PBEsol predicts that IrAgCu2 intermetallic [P3m1] (remark: without LO-TO splitting) has a highest zone-center phonon frequency of 246 cm⁻¹.

PBEsol gives As2O6Pb [P-31m] (using the PbSb2O6 cell parameters) (remark: doubtful; without LO-TO splitting) a highest zone-center phonon frequency of 642 cm⁻¹.

rigid-ion Morse (force field) gives ordered Mg0.5Zn0.5O [R3m] ((0001) biaxial strain, ε = -0.75%) (remark: without LO-TO splitting) a highest zone-center phonon frequency of 654 cm⁻¹.

PET-MAD-S 1.6 (machine-learned potential) gives beryllium mercury sulfide (BeHgS2) [P-4m2] (remark: without LO-TO splitting) a highest zone-center phonon frequency of 545 cm⁻¹.

PBEsol gives ordered Cd0.5Zn0.5S0.5Se0.5 [P3m1] (remark: without LO-TO splitting) a highest zone-center phonon frequency of 298 cm⁻¹.

PET-OMat-S (machine-learned potential) gives C2SiTa [R3m] (remark: without LO-TO splitting) a highest zone-center phonon frequency of 722 cm⁻¹.

PBEsol predicts that TiAgAl2 [P4/mmm] (remark: without LO-TO splitting) has a highest zone-center phonon frequency of 337 cm⁻¹.

PBEsol gives Ca2IP [R-3m] (remark: without LO-TO splitting) a highest zone-center phonon frequency of 255 cm⁻¹.

PET-OMat-S+D3(BJ) (machine-learned potential) predicts that 2H-CSi ((10-10) biaxial strain, ε = -0.75%) (remark: without LO-TO splitting) has a highest zone-center phonon frequency of 851 cm⁻¹. In experiments on unstrained CSi (3-layer polytype, F-43m), the highest zone-centre phonon is 795 cm⁻¹ (Raman).

PET-OMAD-S (machine-learned potential) gives hafnium titanium carbide (HfTi2C3) [I4/mmm] (remark: without LO-TO splitting) a highest zone-center phonon frequency of 681 cm⁻¹.

PET-OMAD-S (machine-learned potential) gives ScInAlN3 [P3m1] (remark: without LO-TO splitting) a highest zone-center phonon frequency of 665 cm⁻¹.

PBEsol predicts that calcium fluoride (CaF2) [Fm-3m] (remark: without LO-TO splitting) has a highest zone-center phonon frequency of 319 cm⁻¹. In the lab, CaF2 (Fm-3m) shows a highest zone-centre phonon of 320 cm⁻¹ (fluorite, Raman spectroscopy).

PBEsol gives Li8PtO6 [R-3] (remark: without LO-TO splitting) a highest zone-center phonon frequency of 659 cm⁻¹.

PET-MAD-S 1.6 (machine-learned potential) predicts that RuAl [P-6m2] (on the lattice of RuCu) (remark: without LO-TO splitting) has a highest zone-center phonon frequency of 333 cm⁻¹.

PBEsol gives calcium zinc phosphide (CaZn2P2) [P-3m1] (remark: without LO-TO splitting) a highest zone-center phonon frequency of 298 cm⁻¹.

PET-OMAD-S (machine-learned potential) gives B2 AlRh (remark: without LO-TO splitting) a highest zone-center phonon frequency of 281 cm⁻¹.